First-principles data

monoclinic HfSeTe (space group C2/m, no. 12) by r²SCAN+D3(BJ) → unit cell dimension a 14.50 angstrom, b 3.871 angstrom, unit cell dimension c 6.680 angstrom, mass density 7.535 g cm⁻³, average distance from each atom to its closest neighbor 2.736 angstrom, conventional unit cell angle β 115.2 deg
rhombohedral KGdS2 (space group R-3m, no. 166), N substituting for S (N_S), doped with 3.85% nitrogen by GGA-PBEsol → unit cell dimension a 4.018 angstrom, unit cell dimension c 21.75 angstrom, per-atom volume change ΔV/V0 -0.964 %
tetragonal CuCd2InS4 (space group I-42m, no. 121) by r²SCAN → unit cell dimension a 5.683 angstrom, unit cell dimension c 11.53 angstrom, mass density 4.740 g cm⁻³, average distance from each atom to its closest neighbor 2.399 angstrom, minimum nearest-neighbour distance 2.323 angstrom
triclinic Tl2SiSe3 (space group P-1, no. 2), I substituting for Se (I_Se) (site 3 of 3), doped with 16.7% iodine by r²SCAN → unit cell dimension a 7.098 angstrom, b 7.132 angstrom, unit cell dimension c 9.108 angstrom, average distance from the impurity site to the 2 nearest atoms 2.754 angstrom, per-atom volume change ΔV/V0 5.929 %
tetragonal Y2Pd5Ag (space group I4/mmm, no. 139), Mg substituting for Ag (Mg_Ag), on 1 of 4 sublattice sites by r²SCAN → unit cell dimension a 5.943 angstrom, unit cell dimension c 7.932 angstrom, average distance from the impurity site to the 12 nearest atoms 2.916 angstrom, per-atom volume change ΔV/V0 0.420 %
tetragonal Sr4PbTe5 (space group I4/mmm, no. 139) by HSE06 → unit cell dimension a 4.709 angstrom, unit cell dimension c 33.38 angstrom, mass density 5.365 g cm⁻³, average distance from each atom to its closest neighbor 3.313 angstrom, mean interatomic distance between strontium and its 6 nearest neighbouring atoms 3.336 angstrom
tetragonal Fe3PtPdNi3 (space group P4mm, no. 99), Co substituting for Pd (Co_Pd), on 1 of 4 sublattice sites by r²SCAN → unit cell dimension a 3.630 angstrom, unit cell dimension c 7.426 angstrom, average distance from the impurity site to the 12 nearest atoms 2.550 angstrom, per-atom volume change ΔV/V0 -1.303 %
triclinic Hg2Zn4S3Se3 (space group P1, no. 1) by r²SCAN → unit cell dimension a 3.991 angstrom, b 6.611 angstrom, unit cell dimension c 10.68 angstrom
trigonal Pd25Ge9 (space group P-3, no. 147), Sn substituting for Ge (Sn_Ge) (8-fold site), on 1 of 9 sublattice sites by r²SCAN → unit cell dimension a 7.413 angstrom, unit cell dimension c 10.76 angstrom, average distance from the impurity site to the 8 nearest atoms 2.656 angstrom, per-atom volume change ΔV/V0 1.258 %
tetragonal Sr2ZnReO6 (space group I4/m, no. 87) by r²SCAN → unit cell dimension a 5.551 angstrom, unit cell dimension c 8.099 angstrom, mass density 6.957 g cm⁻³, average distance from each atom to its closest neighbor 2.074 angstrom, mean interatomic distance between strontium and its 12 nearest neighbouring atoms 2.813 angstrom [lab value: a = 5.579, c = 8.005 Å (neutron diffraction)]
tetragonal MoRhPt (space group I4mm, no. 107) by r²SCAN → unit cell dimension a 2.748 angstrom, unit cell dimension c 11.71 angstrom, mass density 14.79 g cm⁻³, average distance from each atom to its closest neighbor 2.689 angstrom, minimum nearest-neighbour distance 2.660 angstrom
monoclinic Zr4Nb2C3N3 (space group C2/m, no. 12) by r²SCAN → unit cell dimension a 5.638 angstrom, b 9.693 angstrom, unit cell dimension c 5.623 angstrom
B1 plutonium monotelluride, Lu substituting for Pu (Lu_Pu), on 1 of 16 sublattice sites by GGA-PBEsol → unit cell dimension a 6.160 angstrom, average distance from the impurity site to the 6 nearest atoms 3.033 angstrom, per-atom volume change ΔV/V0 -0.606 %
Ruddlesden-Popper barium orthostannate, As substituting for O (As_O) (next to 1 Sn), on 1 of 20 sublattice sites by r²SCAN → unit cell dimension a 4.197 angstrom, unit cell dimension c 13.65 angstrom, average distance from the dopant site to its nearest neighbor 2.530 angstrom, per-atom volume change ΔV/V0 4.490 %
In2GaAl4P7 (space group Cm) by r²SCAN → unit cell dimension a 17.21 angstrom, b 3.952 angstrom, unit cell dimension c 9.694 angstrom
monoclinic Sr3Mg3Ga8 (space group C2/m, no. 12) by r²SCAN → unit cell dimension a 14.52 angstrom, b 10.02 angstrom, unit cell dimension c 4.473 angstrom
orthorhombic NaCuZrTe3 (space group Pnma, no. 62) by r²SCAN → unit cell dimension a 14.68 angstrom, b 4.106 angstrom, unit cell dimension c 11.07 angstrom [lab value: a = 14.34, b = 4.06, c = 10.93 Å (single crystal, 113 K, single-crystal X-ray diffraction, on the paper's own axes)]
Fe4Pt3Ni5 (space group Amm2) by r²SCAN → unit cell dimension a 3.667 angstrom, b 15.66 angstrom, unit cell dimension c 5.198 angstrom
tetragonal Pt2AgS4 (space group I41/amd, no. 141) by r²SCAN → unit cell dimension a 7.269 angstrom, unit cell dimension c 10.25 angstrom
Co2Si (space group Pnma) by r²SCAN → unit cell dimension a 4.853 angstrom, b 3.704 angstrom, unit cell dimension c 6.967 angstrom [lab value: a = 4.918, b = 3.738, c = 7.109 Å (diffraction, on the paper's own axes)]
SrLa3Al8 (space group P3m1), Si substituting for Al (site 1 of 4), 1 in 24 by r²SCAN → unit cell dimension a 5.732 angstrom, unit cell dimension c 9.523 angstrom, average distance from the impurity site to the 6 nearest atoms 2.903 angstrom, per-atom volume change ΔV/V0 -0.504 %
rocksaline MgMoN2, Ru substituting for Mg (Ru_Mg), on 1 of 8 sublattice sites by r²SCAN → unit cell dimension a 2.904 angstrom, unit cell dimension c 10.63 angstrom, average distance from the impurity site to the 6 nearest atoms 2.173 angstrom, per-atom volume change ΔV/V0 0.618 %
Sr2CoWO6 (space group P21/c) by r²SCAN → unit cell dimension a 5.605 angstrom, b 5.593 angstrom, unit cell dimension c 9.680 angstrom [lab value: a = 5.613 Å (2 K, neutron powder diffraction, on the paper's own axes)]
tetragonal FePd5Sb (space group P4/mmm, no. 123) by GGA-PBEsol → unit cell dimension a 3.911 angstrom, unit cell dimension c 7.327 angstrom
orthorhombic La2SnO5 (space group Pbam, no. 55), S substituting for O (S_O) (next to 4 La), on 1 of 20 sublattice sites by r²SCAN → unit cell dimension a 6.701 angstrom, b 9.802 angstrom, unit cell dimension c 3.441 angstrom, average distance from the impurity site to the 4 nearest atoms 2.603 angstrom, per-atom volume change ΔV/V0 3.748 %
rhombohedral Ca2Rh3Al (space group R-3m, no. 166) by r²SCAN → unit cell dimension a 5.551 angstrom, unit cell dimension c 11.96 angstrom
GaN (space group P42/mnm) by r²SCAN → unit cell dimension a 5.468 angstrom, unit cell dimension c 3.183 angstrom
cubic ZrNbCo4 (space group F-43m, no. 216), W substituting for Zr (W_Zr), on 1 of 4 sublattice sites by r²SCAN → unit cell dimension a 6.830 angstrom, average distance from the impurity site to the 16 nearest atoms 2.813 angstrom, per-atom volume change ΔV/V0 -1.239 %
tetragonal YScGa (space group P4/nmm, no. 129), Sm substituting for Y (Sm_Y), on 1 of 8 sublattice sites by GGA-PBEsol → unit cell dimension a 4.286 angstrom, unit cell dimension c 7.641 angstrom, average distance from the impurity site to the 13 nearest atoms 3.437 angstrom, per-atom volume change ΔV/V0 0.731 %
tetragonal Cu3AsSe4 (space group I-42m, no. 121), Cd substituting for Cu (Cd_Cu) (site 1 of 2), doped with 6.67% cadmium by r²SCAN → unit cell dimension a 5.620 angstrom, unit cell dimension c 11.08 angstrom, average distance from the impurity site to the 4 nearest atoms 2.645 angstrom, per-atom volume change ΔV/V0 2.218 %
tetragonal Ga4AsSb3 (space group I-42m, no. 121), Se substituting for As (Se_As), on 1 of 4 sublattice sites by r²SCAN → unit cell dimension a 6.060 angstrom, unit cell dimension c 12.02 angstrom, average distance from the impurity site to the 4 nearest atoms 2.595 angstrom, per-atom volume change ΔV/V0 1.400 %
ScZr4N4 (space group I4/m), O substituting for N, 1 in 16 by r²SCAN → unit cell dimension a 7.260 angstrom, unit cell dimension c 4.572 angstrom, average distance from the impurity site to the 6 nearest atoms 2.325 angstrom, per-atom volume change ΔV/V0 -0.145 %